DFT results

| Crystal | Space group | System | Functional | Remark | Volume [Å³ per atom] | measured |
|---|---|---|---|---|---|---|
| monoclinic N5Ti3Zr2 | No. 12 | +3% uniaxial strain along [001] | DFT-PBEsol | - | 10.5 | - |
| monoclinic IrPt3Si4 | No. 6 | - | DFT (LDA) | - | 14.5 | - |
| orthorhombic B2CGeZn | No. 31 | - | DFT-PBEsol | - | 12.4 | - |
| tetragonal K3NbO9Ta2 | No. 123 | - | DFT-PBE | - | 12.9 | - |
| tetragonal CuInO2 | No. 99 | at 16 GPa | PBE+D3(BJ) | - | 10.9 | CuInO2 (R-3m) at ambient pressure: volume = 13.60 Å³/atom (diffraction) |
| trigonal Hg6S5Se | No. 156 | - | DFT-r2SCAN | - | 26.6 | - |
| rhombohedral RbS2Y | No. 166 | -2% biaxial strain in the (11-20) plane | DFT-PBE | - | 26.9 | unstrained RbS2Y (R-3m): volume = 26.95 Å³/atom (302 K, diffraction) |
| hexagonal LaNi2Zn | No. 194 | +1.2% biaxial strain in the (0001) plane | DFT-PBEsol | - | 15.9 | - |
| hexagonal AuLuSn | No. 186 | - | MACE-MPA-0 (machine-learned potential) | - | 23.0 | AuLuSn (F-43m): volume = 23.58 Å³/atom (diffraction) |
| tetragonal GeO8Si3 | No. 81 | +1.5% biaxial strain in the (001) plane | DFT-r2SCAN | - | 15.4 | - |
| monoclinic Mn2O4Y | No. 15 | - | SevenNet-l3i5 (machine-learned potential) | not the ground state | 13.5 | - |
| orthorhombic Hg2PbSe2Te | No. 71 | - | WC | - | 26.4 | - |
| monoclinic C4Si3Ti | No. 8 | - | DFT-r2SCAN | - | 10.3 | - |
| B2 AlCo | - | - | DFT-PBE | - | 11.7 | - |
| trigonal Cd2S3SeZn2 | No. 156 | +1.5% biaxial strain in the (0001) plane | MACE-MPA-0 (machine-learned potential) | - | 24.5 | - |
| trigonal CdN2Si | No. 156 | at 10 GPa | PET-OMAD-S (machine-learned potential) | - | 11.4 | - |
| monoclinic Ge3PdPt3Si | No. 6 | - | DFT-PBEsol | - | 15.8 | - |
| monoclinic Cd3Te4Zn | No. 8 | - | MACE-MPA-0 (machine-learned potential) | - | 34.9 | - |
| rhombohedral BiSe2Tl | No. 166 | +2% biaxial strain in the (0001) plane | revPBE | - | 32.6 | - |
| tetragonal PPd3 | No. 82 | - | DFT (LDA) | - | 13.7 | PPd3 (Pnma): volume = 14.35 Å³/atom (diffraction) |
| InNa3O2 | Pmmm | - | MACE-MPA-0 (machine-learned potential) | - | 17.8 | - |
| fcc Sr | - | - | DFT-PBE | - | 54.8 | volume = 56.32 Å³/atom (diffraction) |
| Ga8As7P | P3m1 | -0.8% biaxial strain in the (0001) plane | DFT-PBEsol | - | 22.0 | - |
| tetragonal NbO8Ti3 | No. 115 | - | DFT-PBEsol | - | 9.9 | - |
| tetragonal La6MgSi | No. 123 | - | DFT-r2SCAN | - | 31.2 | - |
| monoclinic AlAu3GaLa | No. 10 | - | DFT-PBE | - | 20.4 | - |
| CaCu5-type Co5La | - | - | DFT-PBEsol | - | 13.8 | volume = 14.96 Å³/atom (diffraction) |
| trigonal MgO3Zn2 | No. 164 | - | rigid-ion Morse (force field) | - | 9.2 | - |
| trigonal C2SiTa | No. 156 | - | DFT-PBE | - | 12.4 | - |
| rhombohedral As2PbSi | No. 160 | - | rev-vdW-DF2 | - | 29.1 | - |
| orthorhombic Al8Cu2PtRu | No. 21 | -1.5% biaxial strain in the (001) plane | DFT-PBEsol | - | 14.9 | - |
| MgSnSb2 | R3m | - | DFT-r2SCAN | - | 34.8 | - |